First-principles data

Compound	Symmetry	System	experiment	Functional	Remark	Result
Ni2LaP2	No. 139	-	volume 15.47 Å³/atom (diffraction)	hybrid DFT (HSE06)	-	volume 15.1 Å³/atom
epsilon-Ag3Sn	Pmmn	-0.75% uniaxial strain along [010]	unstrained Ag3Sn (Pmmn): volume 18.49 Å³/atom (diffraction)	r²SCAN+SOC	-	volume 18.8 Å³/atom
Al3In3Y2	No. 47	-	-	hybrid DFT (HSE06)	-	Hill-averaged shear modulus GH 41.28 GPa; aggregate Young's modulus Y (VRH) 102.5 GPa; Poisson's ratio (Voigt–Reuss–Hill average) 0.241; speed of sound (longitudinal, polycrystalline) 4.591 km/s; polycrystalline transverse sound velocity 2.681 km/s; Debye temperature ΘD from the average sound velocity 316.9 K
SrBaAsBr	No. 160	-	-	DFT (LDA)	-	electron band mass 0.54 m_0
ZrCaO3	No. 167	-	-	r²SCAN+D3(BJ)	-	calculated E_gap 4.47 eV
VMoB4	No. 71	-	-	DFT-PBEsol	-	bulk modulus K 312 GPa
ZnNaCs2F6	No. 225	4 GPa	-	hybrid DFT (HSE06)	-	lowest q = 0 optical phonon frequency ν_opt (minus sign if imaginary) -271.2 cm^-1
InCuCs2Cl6	No. 225	-	-	hybrid DFT (HSE06)	-	calculated smallest valence-to-conduction band gap at the same k-point 1.524 eV
AgK3O2	No. 72	-	-	optB88-vdW	doubtful: it includes the strain energy of another functional's geometry	heat of formation -1.18 eV atom⁻¹
PdMoNb	No. 129	-	-	DFT (r2SCAN)	-	lattice parameter along the a axis 3.240 Å; unit cell dimension c 9.254 Å; calculated density 10.10 g/cm³; average nearest-neighbor distance ⟨dNN⟩ 2.703 Å; minimum first-shell distance around Pd 2.686 Å; maximum first-shell Pd–neighbour separation r_max 3.240 Å
Sc2SrS4	No. 97	-	-	rev-vdW-DF2	-	electron band mass 0.84 m_0
MgBa3O4	No. 167	-	-	DFT (r2SCAN)	doubtful	directionally averaged hole effective mass (harmonic mean) 1.248 m_0
BeRbSb	No. 187	-	-	mTASK	doubtful	electron band mass 0.52 m_0
CaRb2Cl2Br2	No. 139	-	-	DFT (r2SCAN)	-	calculated density 2.969 g/cm³; average nearest-neighbor distance ⟨dNN⟩ 2.938 Å; lattice parameter along the a axis 5.331 Å; unit cell dimension c 17.39 Å; mean Ca-site bond distance (CN = 6) 2.736 Å
AuPtAg2Ba	No. 107	using the BaMg2PtAu cell parameters	-	rMS-RPBEl	-	DOS near EF (about ±0.2 eV) 0.340 states/eV per atom
Rb3Br2Cl	No. 63	-	-	DFT-PBEsol	-	volume 38.4 Å³/atom